Ag3BiSe4 (I-42m); TM; volume 28 Å^3/atom
Li₃PSe₄ (Pmn2₁, #31), P = 3 GPa; r²SCAN; volume 21 Å^3/atom
Bi₂GaInS₂ (Cm, #8); LDA; volume 27 Å^3/atom
MoCl3 (R-3c); r2SCANh; volume 23 Å^3/atom; vs measured: MoCl3 (C2/c): volume 22.32 Å³/atom (diffraction)